Calculated properties

* α-elemental magnesium, started as hcp: PET-OMat-S (machine-learned potential) volume 23 Å³/atom [expt.: volume 23.24 Å³/atom (diffraction)]
* delafossite silver nickel oxide [R-3m]: PBEsol density 7.426 g/cm³, mean distance to the nearest neighbour 1.969 Å, lattice constant a 2.904 Å, lattice constant c 18.24 Å, mean distance from the Ni site to its 6 nearest neighbours 1.933 Å [expt.: a = 2.939, c = 18.37 Å (diffraction)]
* Pt (platinum) [Fm-3m]: LDA volume 15 Å³/atom [expt.: volume 15.08 Å³/atom (diffraction)]
* Gd4ZrIn6Al9 [R-3m]: PBE+U lattice constant a 6.325 Å, lattice constant c 37.44 Å
* SnGeSi2O8 [Immm], +1.5% shear strain between [001] and [100]: rigid-ion Morse (force field) energy relative to the unstrained cell -3.507 meV/atom, shear stress -1.940 GPa
* GeSiO4 [Imm2], at 7.5 GPa: LDA hole mass (harmonic mean over directions) 1.781 m_e
* thortveitite-type YDS, +3.38% shear strain between [010] and [100]: PBEsol0 calculated smallest direct gap 7.136 eV
* Cd7S5Se2 [R3m]: MACE-MPA-0 (machine-learned potential) volume 27 Å³/atom
* V4HfCN4 [R3m]: MACE-MPA-0 (machine-learned potential) shear modulus (Hill average) 108.8 GPa, Young's modulus (Hill average) 285.3 GPa, elastic constant C11 371.3 GPa, elastic constant C12 160.3 GPa, elastic constant C13 192.2 GPa, elastic constant C33 446.6 GPa
* Ti8Si5Ge3 [Pm]: MACE-MPA-0 (machine-learned potential) formation energy -0.5 eV/atom
* Al3As2Sb [P3m1]: revPBE+D3(BJ) formation energy -0.2 eV/atom
* BiRuFe2O6 [R3]: PBE+U magnetic moment 0.1 μB/atom
* MnNi3Al2 [P4/mmm]: PBEsol lattice constant a 2.867 Å, lattice constant c 8.585 Å, density 6.707 g/cm³, mean distance to the nearest neighbour 2.476 Å, shortest distance from Al to its first shell of neighbours 2.470 Å, longest distance from Al to its first shell of neighbours 2.488 Å
* Mn2PtPd [Pmmm]: PBEsol (remark: doubtful: the run may have ended in a false, metastable or unconverged electronic or spin state) density of states within about 0.4 eV of the Fermi level 0.572 states/eV per atom
* BiSbSeTe2 [C2/m]: PET-OMAD-S+D3(BJ) (machine-learned potential) (remark: without LO-TO splitting) highest zone-center phonon 163 cm-1
* WMoO6 [Pm]: rev-vdW-DF2 (remark: doubtful) electron effective mass 0.74 m_e
* TaGa3 [I4/mmm]: PET-OMAD-S (machine-learned potential) volume 15 Å³/atom [expt.: volume 16.05 Å³/atom (diffraction)]
* CsCu2I3 [Cmcm]: SevenNet-0+D3(BJ) (machine-learned potential) (remark: doubtful: it relaxed to a cell whose proportions differ from the given one's by over 8%) formation energy -0.8 eV/atom
* Y2O2Te (yttrium oxytelluride) [I4/mmm]: PBEsol volume 19 Å³/atom
* Ga2Al2AsSb3 [R3m], -2.25% uniaxial strain along [0001]: B3LYP calculated smallest direct gap 1.286 eV
* ScSn2NbO6 [P4/mmm]: MACE-MPA-0 (machine-learned potential) volume 14 Å³/atom
* ZrO2 [P42/nmc]: LDA calculated band gap 3.9 eV [expt.: band gap 5.8 eV (tetragonal)]
* hexagonal tungsten mononitride [P-6m2]: PET-OMAD-S (machine-learned potential) lowest optical phonon at the zone centre (negative if imaginary) 464.8 cm⁻¹
* MgCd2SnS4 [P3m1]: PBE electron effective mass 0.82 m_e
* cubic cesium cadmium trichloride: optB88-vdW hole mass (harmonic mean over directions) 0.622 m_e
* SiGe [P3m1], +3.6% biaxial strain in the (0001) plane: LDA energy relative to the unstrained cell 30.82 meV/atom, mean in-plane stress, positive in tension 6.193 GPa
* Na4TiP2O9 [Cmme], +1% uniaxial strain along [001]: PET-OMAD-S (machine-learned potential) energy relative to the unstrained cell 0.295 meV/atom, uniaxial stress, positive in tension 0.747 GPa
* C14 ZrMn2: PBEsol (remark: doubtful) largest spin moment on one atom 0.864 μB
* Ni4Au3Ag2Sn3 [P-3m1]: MACE-MPA-0 (machine-learned potential) shear modulus (Hill average) 16.88 GPa, Young's modulus (Hill average) 48.20 GPa, elastic constant C11 177.7 GPa, elastic constant C12 105.4 GPa, elastic constant C13 89.64 GPa, elastic constant C33 116.8 GPa
* W3MoS7Te, two-dimensional crystal: PW91 calculated band gap 1.6 eV
* YIn3O6 [R3]: PBE+U (remark: doubtful) hole mass (harmonic mean over directions) 3.354 m_e
* BiVS4 [P2/m], +0.75% uniaxial strain along [010]: PBE+D3(BJ) lattice constant a 5.255 Å, lattice constant b 3.532 Å, lattice constant c 6.569 Å, density 5.295 g/cm³, mean distance to the nearest neighbour 2.420 Å, shortest distance from Bi to its first shell of neighbours 2.719 Å